* Sc₃BIn [R3̄m, no. 166]: r²SCAN theoretical bandgap 0.00 eV
* BeZnSTe(010) surface [Cm, no. 8], slab thickness = 7.7 Å: LDA theoretical bandgap 2.51 eV
* HfZrGe₂O₈ [Cm, no. 8]: HSE06@PBE theoretical bandgap 5.41 eV
* Ti₂TaPd₃SiGe₂ [Pm, no. 6]: r²SCAN theoretical bandgap 0.00 eV
* Pt₂AgCu₄Al₃(010) surface [Cm, no. 8], slab thickness = 8.4 Å: GGA-PBEsol theoretical bandgap 0.00 eV
* t-zirconia(100) surface, slab thickness = 9.0 Å: LDA theoretical bandgap 2.87 eV; vs lab value: bulk ZrO2 (tetragonal, P42/nmc): band gap = 5.8 eV
* NiAg3 [Pm-3m], (111) surface, 11.3 Å film: r²SCAN theoretical bandgap 0.00 eV
* RuCuAl₄ [I422, no. 97]: vdW-DF-C09 theoretical bandgap 0.00 eV
* NbWSi₄ [Cmmm, no. 65]: r²SCAN+rVV10 theoretical bandgap 0.00 eV
* HfSiSe [P4/nmm], (100) surface, 7.2 Å film: LDA (remark: doubtful: the gap is so narrow that the bands may be crossed or inverted) theoretical bandgap 0.07 eV
* Bi₅Sb₃S₆Se₆, 2D sheet: HSE06 theoretical bandgap 1.42 eV
* ZnZr₂ [Fmmm, no. 69]: GGA-PBE theoretical bandgap 0.00 eV
* 2H-SnS2 [P-3m1], sheet, 1 layer: GGA-PBEsol theoretical bandgap 1.49 eV; vs lab value: SnS2 (P-3m1): band gap = 2.27 eV (monolayer)
* 1T-HfSe2 [P-3m1], sheet, 1 layer: PBE0@PBE theoretical bandgap 1.99 eV; vs lab value: bulk HfSe2 (P-3m1): band gap = 1.1 eV
* gamma-indium monoselenide [R3m, no. 160], 2D sheet, layer count 3: HSE06@PBE theoretical bandgap 1.31 eV; vs lab value: InSe (gamma, layered, R3m): optical gap = 1.9 eV (few layers, 2 layers, photoluminescence)
* Ag4Mg2Ge2Te5S3 [P1]: PBE0@PBE theoretical bandgap 1.80 eV
* Tl₃AsSe₂S [Cm, no. 8]: HSE06@PBE theoretical bandgap 0.75 eV
* SnBiSbTe₄ [C2/m, no. 12]: HSE06@PBE theoretical bandgap 0.64 eV
* CuPt-ordered InGaSb2 [R3m], (11-20) surface, 9.1 Å film: AM05 theoretical bandgap 0.72 eV; vs lab value: bulk Ga0.5In0.5Sb (alloy, F-43m): band gap = 0.43 eV
* YNi₂P₂(100) surface [I4/mmm, no. 139], slab thickness = 3.8 Å: GGA-PBE theoretical bandgap 0.00 eV
* WMoC [P3m1]: GGA-PBE theoretical bandgap 0.00 eV
* TaVC₂(101̄0) surface [R3̄m, no. 166], slab thickness = 4.4 Å: r²SCAN theoretical bandgap 0.00 eV
* AlInB10As12 [Cm]: HSE03 theoretical bandgap 0.66 eV
* Cu₃Al₂(100) surface [C2/m, no. 12], slab thickness = 7.1 Å: GGA-PBE theoretical bandgap 0.00 eV; vs lab value: bulk Cu3Al2 (δ): band gap = 0 eV (metallic, no gap)